Calculated properties

SevenNet-l3i5 (machine-learned potential) predicts that Co₂Ir₂GeSi₃ (space group Pm) (remark: without LO-TO splitting) has a highest optical phonon frequency at Γ of 400 cm^-1.
PBE gives SnSi₅C₆ (space group P3m1) (under 15 GPa) a calculated direct gap Eg,dir of 2.463 eV.
RPBE predicts that an atomically thin sheet of CrTaS₄ (remark: not the ground state) has a calculated band gap of 0.00 eV.
r2SCAN+rVV10 gives W₂Zr₂Se₇Te (space group P3m1) (remark: doubtful: it includes the strain energy of another functional's geometry) a ΔEf of -0.86 eV per atom.
PBEsol gives NaMnCl₄ (space group Cmmm) a cell volume per atom of 23.1 A^3/atom.
MACE-MPA-0 (machine-learned potential) gives inverse perovskite Ba₃PbO ((001) biaxial strain, ε = -1.6%) a total energy per atom referenced to zero strain of 3.930 meV/atom and a mean in-plane stress σ∥ (positive = tensile) of -1.206 GPa.
PET-MAD-S 1.6 (machine-learned potential) predicts that Ga2AlN3 (space group P3m1) has a cell volume per atom of 11.1 A^3/atom.
PBEsol predicts that ordered Ge₁.₅Sn₁.₅N₄ (space group R3̄m) has a cell volume per atom of 11.6 A^3/atom.
Experimentally, LuTaO4 (P2/c) has a volume of 11.92 Å³/atom (diffraction). SevenNet-0 (machine-learned potential) predicts that M'-LuTaO4 (space group P2/c) (remark: doubtful: this method may have relaxed the cell to another structure than the given one) has a cell volume per atom of 12.6 A^3/atom.
rVV10 predicts that Sn2BiBr (space group Amm2) (at 1.5 GPa) has a cell volume per atom of 30.7 A^3/atom.
AM05 gives Li8SeS3 (space group Pm-3m) a hole effective mass (harmonic mean over directions) of 0.698 m_0.
r2SCAN predicts that ScInAlN3 (space group P3m1) has an a of 3.125 angstrom, a cell parameter along the c axis of 30.53 angstrom, a ρ of 5.887 g/cm³, an avg. NN distance rNN of 2.180 angstrom, a shortest Sc–X distance (X in the first shell) of 2.207 angstrom and a d_max from Sc to its first coordination shell of 2.231 angstrom.
PBE predicts that Ba₂LaSbO₆ (space group R3̄) (remark: without LO-TO splitting) has a highest optical phonon frequency at Γ of 672 cm^-1.
GLLB-SC predicts that Cd₄HgZnS₆ (space group Cm) has a hole effective mass (harmonic mean over directions) of 0.356 m_0.
rSCAN gives SiSn (space group P63/mmc) (remark: doubtful) a near-Fermi-level density of states (DOS, window half-width ≈ 0.2 eV) of 0.506 states/eV per atom.
PBE+D3(BJ) gives NbW₂MoS₈ (space group Pmm2) ((010) biaxial strain, ε = +1%) an a of 3.224 angstrom, a length of lattice vector b of 11.94 angstrom, a cell parameter along the c axis of 5.593 angstrom, a ρ of 6.268 g/cm³, an avg. NN distance rNN of 2.416 angstrom and a shortest Mo–X distance (X in the first shell) of 2.417 angstrom.
LDA predicts that ordered Ta₂.₅Nb₀.₅Sb (space group P4̄m2) ((001) biaxial strain, ε = -2%) has a near-Fermi-level density of states (DOS, window half-width ≈ 0.2 eV) of 0.361 states/eV per atom.
PET-OMAD-S+D3(BJ) (machine-learned potential) gives Ga₃As₂Bi (space group I4̄m2) (constrained to the Ga₃As₂Sb lattice) a K0 of 70 GPa.
PBEsol gives ordered Sn₀.₂₅Ge₀.₇₅Se (space group C2/m) ((001) biaxial strain, ε = -0.5%) a cell volume per atom of 22.5 A^3/atom.
rev-vdW-DF2 predicts that MoSeTe (space group P6̄m2) ((0001) biaxial strain, ε = -3%) has a cell volume per atom of 21.8 A^3/atom.
SCAN predicts that W4MoN5 (space group P-6m2) (+0.5% uniaxial strain along [0001]) has a calculated band gap of 0.00 eV.
PBEsol predicts that ordered Hf₀.₂₅Ti₀.₇₅Si₂ (space group Amm2) ((100) biaxial strain, ε = -1%) has an a of 7.201 angstrom, a length of lattice vector b of 3.527 angstrom, a cell parameter along the c axis of 13.51 angstrom, a ρ of 5.292 g/cm³, an avg. NN distance rNN of 2.496 angstrom and a shortest Si–X distance (X in the first shell) of 2.376 angstrom.
PBE+D4 predicts that Ga₄AlAs₄Sb (space group Imm2) (-3.6% strain applied along the [001] axis) has a cell volume per atom of 23.6 A^3/atom.
PET-OMat-S+D3(BJ) (machine-learned potential) predicts that W2S3Se (space group P-3m1) has a configurational energy (P3m1 ordering taken as zero) of 1.518 meV/atom.
GFN1-xTB (tight binding) gives bismuth monotelluride (BiTe) (space group Fm3̄m) (ε_biax = +1.5% in the (110) plane, all other strains zero) a total energy per atom referenced to zero strain of 8.749 meV/atom and a mean in-plane stress σ∥ (positive = tensile) of 2.842 GPa.
SevenNet-0 (machine-learned potential) gives Al₂B₃N₅ (space group R3m) (-1.5% strain applied along the [0001] axis) a total energy per atom referenced to zero strain of 3.477 meV/atom and a longitudinal stress in uniaxial tension (+) or compression (−) of -9.607 GPa.
PBE gives V₃MoO₆ (space group R3) (+2.4% strain applied along the [0001] axis) (remark: doubtful) a calculated band gap of 0.00 eV.
PBEsol gives Cd₂HgSeTe₂ (space group P3m1) an a of 4.507 angstrom, a cell parameter along the c axis of 11.03 angstrom, a ρ of 6.499 g/cm³ and an avg. NN distance rNN of 2.733 angstrom.
PBE gives SiPb (space group P6₃/mmc) a single-crystal elastic constant C33 of 82.80 GPa, a single-crystal elastic constant C44 of 28.41 GPa, an isotropic Poisson ratio (VRH) of 0.350, a polycrystalline P-wave velocity of 3.102 km/s, a transverse elastic wave velocity in the polycrystal of 1.491 km/s and a θD from the mean sound velocity of 168.3 K.
PET-MAD-S 1.6 (machine-learned potential) gives In₆PAs₃Sb₂ (space group P3m1) ((0001) biaxial strain, ε = -2.4%) a cell volume per atom of 29.1 A^3/atom.
PBEsol gives Si₄C₃Ge (space group Cm) (-3% strain applied along the [100] axis) (remark: doubtful) a total energy per atom referenced to zero strain of 10.49 meV/atom.
revPBE predicts that Cu₃TaSe₃S (space group R3m) has a ΔEf of -0.53 eV per atom.